DFT results

According to GFN1-xTB (tight binding), cubic gallium monophosphide (-2% biaxial strain in the (111) plane) has a volume per atom of 21.9 Å³ per atom. Experiment gives unstrained GaP (F-43m) a volume of 20.24 Å³/atom (diffraction).
At the PBEsol level, α-zirconium shows a ρ of 6.743 g/cm3, a mean nearest-neighbor separation of 3.153 Å, a lattice parameter along the a axis of 3.182 Å, a c of 5.125 Å and an average Zr-site bond length (12 nearest neighbors) of 3.167 Å. In experiments on Zr (P63/mmc), the density is 6.49 g/cm³ (hcp, 298 K) and a = 3.231 Å (α, hP2).
According to PBEsol, WSiAs (space group P4/nmm) has an electronic density of states near the Fermi level (within about 0.2 eV) of 0.505 states/eV per atom, an isotropic shear modulus μ (Hill approximation) of 85.33 GPa, a Young's modulus (Voigt–Reuss–Hill average) of 222.1 GPa, an elastic constant C11 of 243.1 GPa, an elastic constant C12 of 164.5 GPa and an elastic constant C13 of 138.5 GPa.
At the LDA level, Zr2TiC3 (space group I4/mmm) shows a volume per atom of 11.6 Å³ per atom.